PBEsol run on ordered Mg0.5Cd0.25Zn0.25Te (No. 82) finished: long-wavelength refractive index (mean over directions) = 2.648
PBEsol run on ordered Mg0.5Zn0.5Ga2O4 (No. 160) finished: long-wavelength refractive index (mean over directions) = 2.036, birefringence (extraordinary less ordinary index) = -0.028 [measured: Mg0.5Zn0.5Ga2O4 (alloy, spinel, Fd-3m): refractive index = 2.013 (single crystal, at 300 nm, ellipsometry)]
PBEsol run on ScInO3 (No. 155) finished: long-wavelength refractive index (mean over directions) = 2.191, birefringence (extraordinary less ordinary index) = -0.082
PBEsol run on Ag2BeI4 (No. 121) finished: long-wavelength refractive index (mean over directions) = 2.188, birefringence (extraordinary less ordinary index) = 0.005
PBEsol run on ZnSnSeO6 (P312), on the lattice of CdSnSeO6 (remark: doubtful: two programs disagree under PBEsol) finished: long-wavelength refractive index (mean over directions) = 2.285
PBEsol run on AlPS4 (I-4) finished: long-wavelength refractive index (mean over directions) = 2.336, birefringence (extraordinary less ordinary index) = 0.037
PBEsol run on Cd2GeO4 (cadmium orthogermanate) (No. 12) (remark: doubtful: two programs disagree under PBEsol) finished: long-wavelength refractive index (mean over directions) = 2.469
PBEsol run on SrLi2Se2 (No. 164) finished: long-wavelength refractive index (mean over directions) = 2.222, birefringence (extraordinary less ordinary index) = -0.005
PBEsol run on InB4P4Sb (No. 82) finished: long-wavelength refractive index (mean over directions) = 3.486
PBEsol run on Sn2SrS3 (No. 12) (remark: doubtful) finished: long-wavelength refractive index (mean over directions) = 3.944
PBEsol run on GaCuMg2S4 (No. 121) finished: long-wavelength refractive index (mean over directions) = 2.433
r2SCAN run on SiO2 (silica) (No. 182), shear strain of +1.12% between the [11-20] and [1-100] directions finished: long-wavelength refractive index (mean over directions) = 1.445 [measured: unstrained SiO2 (quartz, P3121): refractive index = 1.55 (average index)]
PBEsol run on AlInO3 (No. 161) finished: long-wavelength refractive index (mean over directions) = 2.053, birefringence (extraordinary less ordinary index) = -0.064
PBEsol run on AlInScN3 (No. 156) finished: long-wavelength refractive index (mean over directions) = 2.868, birefringence (extraordinary less ordinary index) = -0.005
PBEsol run on CsLi2TeI (I4mm) finished: long-wavelength refractive index (mean over directions) = 2.036, birefringence (extraordinary less ordinary index) = -0.027
PBEsol run on ordered In0.2Al0.8N (No. 82) finished: long-wavelength refractive index (mean over directions) = 2.276, birefringence (extraordinary less ordinary index) = 0.004 [measured: In0.2Al0.8N (alloy, P63mc): size of the birefringence = 0.068 (film, at 413 nm, optically positive, spectroscopic ellipsometry)]
PBEsol run on Mg2In3AlO8 (R-3m) finished: long-wavelength refractive index (mean over directions) = 1.964, birefringence (extraordinary less ordinary index) = -0.014
PBEsol run on cubic aluminum phosphide, (111)-plane biaxial strain: -3% finished: long-wavelength refractive index (mean over directions) = 2.885, birefringence (extraordinary less ordinary index) = 0.044 [measured: unstrained AlP (F-43m): refractive index = 2.97 (at the band gap energy)]
PBEsol run on Al2Se2Te (I41md) finished: long-wavelength refractive index (mean over directions) = 2.512, birefringence (extraordinary less ordinary index) = -0.080
PBEsol run on YCsTe2 (No. 160) finished: long-wavelength refractive index (mean over directions) = 2.619
PBEsol run on AlLiC2O6 (No. 148) finished: long-wavelength refractive index (mean over directions) = 1.704, birefringence (extraordinary less ordinary index) = -0.222
r2SCAN run on BaTiO3 (barium titanate) (No. 38), shear strain of +4.5% between the [010] and [001] directions finished: long-wavelength refractive index (mean over directions) = 2.316 [measured: unstrained BaTiO3 (orthorhombic, Amm2): refractive index = 2.395 (at 589 nm, least principal value)]
PBEsol run on BaNa2S2 (No. 164) finished: long-wavelength refractive index (mean over directions) = 2.043, birefringence (extraordinary less ordinary index) = -0.057
PBEsol run on ScAsO4 (scandium arsenate) (No. 14) finished: long-wavelength refractive index (mean over directions) = 2.235